Formula	Symmetry	Case	experimental value	Theory	Volume per atom [Å³/atom]
CaHF (calcium hydride fluoride)	Pmmn, No. 59	-	-	DFT-r2SCAN	13.4
TiNb2CrN4	R3m	-	-	DFT-PBEsol	9.7
La2Pd4P3 (lanthanum palladium phosphide)	I-4m2, No. 119	-	-	DFT-PBEsol	18.3
Cs2SnF6 (cesium hexafluorostannate)	Fm-3m, No. 225	-	-	DFT-r2SCAN	21.4
Au2Ag2Ga intermetallic	Cmcm, No. 63	-	-	SG4	17.1
Cu2SrSnSe4 (copper strontium tin selenide)	I-42m, No. 121	under 4 GPa pressure	-	PET-OMAD-S (machine-learned potential)	22.0
GaVO4 (gallium vanadate)	Cmcm, No. 63	uniaxial strain ε = -1.5% along [100]	-	DFT-r2SCAN	11.5
Ge3SeTe2	Pmmn	-	-	DFT-HSE06	25.9
Hf4Ru3Zn intermetallic	P4/mmm, No. 123	under 8 GPa pressure	-	r2SCAN+SOC	16.4
C2N2S2Se	Pnma, No. 62	biaxially strained by +2.4% in the (001) plane	unstrained C2N2S2Se (Pnma): volume = 20.37 Å³/atom (diffraction)	r2SCAN+D3(BJ)-ATM	19.8
Fe5BGe2	I4/mcm, No. 140	biaxially strained by +1% in the (100) plane	-	DFT-PBEsol	11.0
Pb3AsClBr2	P4/mmm	-	-	PET-OMat-S (machine-learned potential)	33.7
ReFe6Ge6 (rhenium iron germanide)	P6/mmm, No. 191	-	-	DFT-PBEsol	12.7
CoRuNi2	Pmm2	P4mm order	-	PET-OMat-S (machine-learned potential)	11.6
CoPtNi3Al5 intermetallic	I4mm, No. 107	biaxially strained by +1.5% in the (001) plane	-	CHGNet 0.3.0 (machine-learned potential)	12.6
RuRh2CoAl4	R-3m	-	-	GAM	13.0
Ga2CuIr2CrTi2	P-4m2, No. 115	uniaxial strain ε = +1% along [100]	-	SevenNet-l3i5 (machine-learned potential)	14.0
Zr6P3Se4S2	C2/m	-	-	r2SCAN+D3(BJ)	21.8
C16H8F6O6S2	P-1, No. 2	-	volume = 11.34 Å³/atom (100 K, diffraction)	HSE06+D3	11.3
CrPt intermetallic	P4/mmm, No. 123	-	-	PET-OMat-S (machine-learned potential)	13.5
Au2Al2C3	R3m	-	-	PET-MAD-S 1.6 (machine-learned potential)	13.3
TaIrGe (tantalum iridium germanide)	P4/nmm, No. 129	-	-	PET-MAD-S 1.6 (machine-learned potential)	19.0
PtCoO2	R-3m	-	-	SOGGA11	10.2
UGeO4	I41/amd, No. 141	-	UGeO4 (I41/a): volume = 12.09 Å³/atom (diffraction)	DFT-PBEsol	13.5
M'-type yttrium tantalate	-	-	volume = 12.25 Å³/atom (diffraction)	SevenNet-0+D3(BJ) (machine-learned potential)	12.4
ordered GaP0.5As0.5	Cm, No. 8	-	-	DFT-PBEsol	21.3
ScBN2	C2/m	-	-	DFT-PBEsol	9.0
MgAu2Ga intermetallic	Fm-3m, No. 225	-	MgAu2Ga (P63/mmc): volume = 17.91 Å³/atom (297 K, diffraction)	LAK	18.0
C4H10F4PbS2	P21/c, No. 14	-	-	HSE06+D3	10.9
C10H10Cl2HgN6O2	P-1	at 0.5 GPa	C10H10Cl2HgN6O2 (P-1) at ambient pressure: volume = 11.54 Å³/atom (298 K, diffraction)	HSE06+D3	10.9
Li3NbS2Se2	Cmm2	+0.8% biaxial strain in the (100) plane	-	DFT-PBEsol	28.7
ScGe2BiS5	R3m, No. 160	-	-	optPBE-vdW	24.0